DFT results

According to PBEsol, Pb substituting for Tl in KTlTe5 in Cm (1 in 4) has a D(E) averaged from about 0.4 eV below to about 0.4 eV above EF of 0.234 states/eV per atom.

At the rev-vdW-DF2 level, the (100) surface of Sc2Ge in P4/nmm (10.1 Å film) shows a D(E) averaged from about 0.2 eV below to about 0.2 eV above EF of 1.135 states/eV per atom.

According to PBEsol+DMFT, Ta₃TiMn₈Al₄ in Pm-3m, no. 221 has a long-time d-shell moment in the paramagnet (maximum over sites) of 1.007 μ_B, an instantaneous d-shell moment (maximum over sites) of 2.136 μ_B and a quasiparticle mass enhancement of 2.153.

At the B3LYP level, Ba4Sr2O5N in P1 (middle pair) shows a calculated HOMO-LUMO energy gap ΔEHL of 1.879 eV, a net magnetic moment of the simulation cell (spin only) of 2 μ_B and a largest local spin magnetic moment μ_spin of 0.884 μ_B.

According to WC, the MnFe₃PtNi₃ (110) surface in P4mm, no. 99 (7.3 Å film) has a magnetic moment per atom of 1.88 μB/atom.

At the r2SCAN level, O replacing Cl (O_Cl) in Cs₂SeF₄Cl₂ in I4/m, no. 87 (1 in 8) shows a calculated largest energy gap near the Fermi level of 2.229 eV and a calculated HOMO-LUMO energy gap ΔEHL of 0.845 eV.

According to HSE12s, the BaZnIn₄ (110) surface in Cmcm, no. 63 (13.5 Å film) has a D(E) averaged from about 0.2 eV below to about 0.2 eV above EF of 0.350 states/eV per atom.

According to optB88-vdW, SnPt₂Se₆ in P-31m, no. 162 has a mean atomic volume of 24.8 Å3/atom.

According to r²SCAN+rVV10, SnMoPtSe₆ in Cm, no. 8 has a ρ_calc of 6.967 g/cm³, an average nearest-neighbor distance ⟨dNN⟩ of 2.508 angstrom, an a of 13.22 angstrom, a cell parameter along the b axis of 3.647 angstrom, a c-axis length of 8.884 angstrom and a lattice angle β of the conventional cell of 100.5 deg.

At the optB88-vdW level, the Sr₃Mg₂Al₄ (010) surface in C2/m, no. 12 (7.2 Å film) (remark: doubtful: it includes the strain energy of another functional's geometry) shows a surface energy of 0.81 J/m^2.

According to r2SCAN, Ti replacing La (Ti_La) in Ba₂LaRuO₆ in R-3, no. 148 (1 in 4) (remark: not the ground state) has a net magnetic moment of the simulation cell (spin only) of 11 μ_B and a largest local spin magnetic moment μ_spin of 1.809 μ_B.

At the BEEF-vdW level, Eu₂Mg₄SiGe₃ in Amm2, no. 38 shows a D(E) averaged from about 0.4 eV below to about 0.4 eV above EF of 0.979 states/eV per atom, a spin polarisation of the electronic states near the Fermi level of 67.01 % and a largest local spin magnetic moment μ_spin of 6.615 μ_B.

According to MGGAC, the neutral Si vacancy (V_Si) (site 2 of 2) in Ta₂MoSi₂C₅ in P3m1, no. 156 (40-atom cell) has a D(E) averaged from about 0.4 eV below to about 0.4 eV above EF of 0.406 states/eV per atom.

According to r2SCAN, Ba₃SrPd₄Te₄ in C2, no. 5 has a mixing energy relative to BaPdTe and SrPdTe in the I41md structure of 4.787 meV/atom.

According to r²SCAN+D3(BJ)-ATM, the neutral Ga vacancy (V_Ga) (site 2 of 2) in Ga₂AlN₃ in P31m, no. 157 (36-atom cell) has a calculated largest energy gap near the Fermi level of 1.965 eV and a calculated HOMO-LUMO energy gap ΔEHL of 0.376 eV. Experimentally, Ga2AlN3 (alloy, P63mc) has a band gap of 4.09 eV (film, photoluminescence peak).

According to r2SCAN, neutral Pt on the Sc site (Pt_Sc) in ScPt₂Zn in I-4m2, no. 119 (36-atom cell, from the pure elements) has an energy of formation of 3.09 eV.

According to LDA, Sr₂PdCu₄Sb₃ in C222, no. 21 has a D(E) averaged from about 0.4 eV below to about 0.4 eV above EF of 0.290 states/eV per atom.

At the LDA level, Cu replacing Nb (Cu_Nb) (12-fold site) in Nb₃B₂ in P4/mbm, no. 127 (1 in 18) shows a D(E) averaged from about 0.4 eV below to about 0.4 eV above EF of 0.356 states/eV per atom.

According to LDA, neutral Sn on the Bi site (Sn_Bi) in Sr₃PdSn₃Bi₂ in P31m, no. 157 (27-atom cell, from the pure elements) (remark: doubtful: it includes the strain energy of another functional's geometry) has an energy of formation of 0.28 eV.

According to TM, a nanosheet of Sn₃TeSe₈ in R-3m, no. 166 (2 layers) has an E_vac − E_CBM of 5.33 eV.

According to r2SCAN, SmCuPb in Cmc2₁, no. 36 has a D(E) averaged from about 0.4 eV below to about 0.4 eV above EF of 1.081 states/eV per atom, a spin polarisation of the electronic states near the Fermi level of 51.53 % and a largest local spin magnetic moment μ_spin of 5.259 μ_B.

According to rev-vdW-DF2, the (110) surface of Sc4Pd5Ag in P4/mmm (9.3 Å film) has a calculated bandgap energy of 0.00 eV.

According to PBEsol, the neutral Te vacancy (V_Te) (next to 2 Cd and 2 Hg) in CdHg₃Te₄ in P-4m2, no. 115 (32-atom cell) has a calculated largest energy gap near the Fermi level of 0.380 eV and a calculated HOMO-LUMO energy gap ΔEHL of 0.380 eV.

At the HSE06 level, the BaMg₂O₃ (100) surface in Immm, no. 71 (5.3 Å film) shows a calculated lowest direct band-gap energy E_dir of 3.174 eV.